BaSrRu2O6 in P4/mmm, +1% uniaxial strain along [110] | DFT (PBE) | lattice constant a: 4.019 Å | lattice constant c: 7.993 Å | density: 6.729 g/cm³ | mean distance to the nearest neighbour: 2.159 Å | shortest distance from O to its first shell of neighbours: 1.974 Å | longest distance from O to its first shell of neighbours: 2.022 Å
MgGeN₂ (magnesium germanium nitride) in P3m1, #156, +1% isotropic strain within the (0001) plane | DFT (PBEsol) | lattice constant a: 3.241 Å | lattice constant c: 5.343 Å | density: 4.268 g/cm³ | mean distance to the nearest neighbour: 1.883 Å | shortest distance from Ge to its first shell of neighbours: 1.761 Å | longest distance from Ge to its first shell of neighbours: 1.761 Å; vs experiment: unstrained MgGeN2 (Pna21): density = 4.41 g/cm³ (X-ray density, X-ray powder diffraction)
TbNi₄Si in Cmmm, #65, -1% isotropic strain within the (001) plane | DFT (PBE) | lattice constant a: 5.025 Å | lattice constant b: 8.093 Å | lattice constant c: 3.987 Å | density: 8.638 g/cm³ | mean distance to the nearest neighbour: 2.440 Å | shortest distance from Si to its first shell of neighbours: 2.374 Å; vs experiment: TbNi4Si (Cmmm): a = 5.048, b = 8.205, c = 3.942 Å (1.5 K, neutron powder diffraction, on the paper's own axes)
Ge₂InSbTe₅ in Cm, #8, +4.5% isotropic strain within the (100) plane | DFT (PBE) | lattice constant a: 13.47 Å | lattice constant b: 6.365 Å | lattice constant c: 10.22 Å | density: 5.301 g/cm³ | mean distance to the nearest neighbour: 2.793 Å | shortest distance from Ge to its first shell of neighbours: 2.730 Å; vs experiment: unstrained Ge2InSbTe5 (trigonal, P-3m1): density = 6.4356 g/cm³ (X-ray density from lattice parameters)
ZrGe3O8 in C222 | DFT (PBEsol) | lattice constant a: 5.355 Å | lattice constant b: 9.565 Å | lattice constant c: 5.371 Å | density: 5.276 g/cm³ | mean distance to the nearest neighbour: 1.915 Å
TmPrMn7P4 in Pmn21 | DFT (PBE) | lattice constant a: 3.675 Å | lattice constant b: 9.483 Å | lattice constant c: 10.68 Å
TiFeIr₂B₂ in Amm2, #38 | DFT (PBE) | lattice constant a: 2.930 Å | lattice constant b: 15.32 Å | lattice constant c: 8.840 Å
WMoB₄ in P3̄m1, #164, +2.4% isotropic strain within the (0001) plane | DFT (PBEsol) | lattice constant a: 3.074 Å | lattice constant c: 27.52 Å | density: 9.528 g/cm³ | mean distance to the nearest neighbour: 1.961 Å | shortest distance from B to its first shell of neighbours: 1.775 Å | longest distance from B to its first shell of neighbours: 1.895 Å
Ag₂VO₃ in P2₁/c, #14 | PBE+U | lattice constant a: 5.525 Å | lattice constant b: 6.517 Å | lattice constant c: 10.63 Å | β of the conventional cell: 115.9 °
Hf4Fe7Ge6 in Im-3m | DFT (PBE) | lattice constant a: 7.876 Å
ZrCS in C2/m, -2% biaxial strain in the (001) plane | DFT (PBE) | lattice constant a: 7.863 Å | lattice constant b: 3.508 Å | lattice constant c: 6.839 Å | density: 5.075 g/cm³ | mean distance to the nearest neighbour: 1.912 Å | shortest distance from Zr to its first shell of neighbours: 2.294 Å
InGaO₃ in C2/m, #12, P = 4 GPa | r2SCAN meta-GGA | lattice constant a: 11.13 Å | lattice constant b: 3.113 Å | lattice constant c: 6.684 Å | density: 6.867 g/cm³ | mean distance to the nearest neighbour: 1.957 Å | shortest distance from O to its first shell of neighbours: 1.825 Å
YScO₃ (yttrium scandate) in P2/m, #10, +0.5% isotropic strain within the (001) plane | DFT (PBE) | lattice constant a: 5.831 Å | lattice constant b: 3.605 Å | lattice constant c: 6.037 Å | density: 4.763 g/cm³ | mean distance to the nearest neighbour: 2.147 Å | shortest distance from O to its first shell of neighbours: 2.030 Å; vs experiment: unstrained YScO3 (perovskite, Pnma): density = 4.931 g/cm³ (from unit-cell volume)
ZnSiAsSb in R3m, #160, +1% isotropic strain within the (0001) plane | DFT (PBE) | lattice constant a: 4.213 Å | lattice constant c: 20.30 Å | density: 4.631 g/cm³ | mean distance to the nearest neighbour: 2.532 Å | shortest distance from As to its first shell of neighbours: 2.503 Å | longest distance from As to its first shell of neighbours: 2.581 Å
In₄Ga₃AlN₈ in Pm, #6, -1% isotropic strain within the (001) plane | DFT (PBE) | lattice constant a: 7.927 Å | lattice constant b: 3.336 Å | lattice constant c: 8.165 Å | density: 6.222 g/cm³ | mean distance to the nearest neighbour: 2.012 Å | shortest distance from Al to its first shell of neighbours: 1.896 Å
GeGa₂Te₄ in R3̄m, #166, uniaxial strain ε = +1.5% along [0001] | rev-vdW-DF2 | lattice constant a: 4.082 Å | lattice constant c: 39.71 Å | density: 6.281 g/cm³ | mean distance to the nearest neighbour: 2.813 Å | shortest distance from Ga to its first shell of neighbours: 2.739 Å | longest distance from Ga to its first shell of neighbours: 3.069 Å
Na₂LiF₃ in P3̄m1, #164, -1% isotropic strain within the (0001) plane | DFT (PBE) | lattice constant a: 3.139 Å | lattice constant c: 7.892 Å | density: 2.710 g/cm³ | mean distance to the nearest neighbour: 2.216 Å | shortest distance from F to its first shell of neighbours: 2.138 Å | longest distance from F to its first shell of neighbours: 2.295 Å
Pt₃PdGeSi₃ in Pm, #6, -1.5% isotropic strain within the (010) plane | DFT (PBE) | lattice constant a: 5.614 Å | lattice constant b: 3.682 Å | lattice constant c: 5.993 Å | density: 11.38 g/cm³ | mean distance to the nearest neighbour: 2.444 Å | shortest distance from Ge to its first shell of neighbours: 2.507 Å
HfZrNbN₃ in P2₁/m, #11 | DFT (PBE) | lattice constant a: 5.584 Å | lattice constant b: 3.181 Å | lattice constant c: 7.798 Å | density: 9.700 g/cm³ | mean distance to the nearest neighbour: 2.219 Å | β of the conventional cell: 90.28 °
ScNbO4 in P-4m2 | DFT (PBE) | lattice constant a: 3.512 Å | lattice constant c: 5.256 Å | density: 5.170 g/cm³ | mean distance to the nearest neighbour: 2.012 Å
IrPtGe₂ in Pmc2₁, #26, -2.4% isotropic strain within the (010) plane | DFT (PBE) | lattice constant a: 3.635 Å | lattice constant b: 6.442 Å | lattice constant c: 5.471 Å | density: 13.81 g/cm³ | mean distance to the nearest neighbour: 2.480 Å | shortest distance from Ge to its first shell of neighbours: 2.473 Å
PbZnS₂ in Cm, #8, -0.75% isotropic strain within the (010) plane | DFT (PBEsol) | lattice constant a: 12.77 Å | lattice constant b: 3.755 Å | lattice constant c: 3.973 Å | density: 5.880 g/cm³ | mean distance to the nearest neighbour: 2.405 Å | shortest distance from Zn to its first shell of neighbours: 2.234 Å
K₄CrPtF₁₂ in R3̄m, #166, +1% isotropic strain within the (0001) plane | DFT (PBE) | lattice constant a: 6.047 Å | lattice constant c: 29.10 Å | density: 3.413 g/cm³ | mean distance to the nearest neighbour: 2.143 Å | shortest distance from F to its first shell of neighbours: 1.844 Å | longest distance from F to its first shell of neighbours: 1.963 Å
Rb₂AgTiF₆ in Fm3̄m, #225 | DFT (PBE) | lattice constant a: 8.898 Å | density: 4.155 g/cm³ | mean distance to the nearest neighbour: 2.270 Å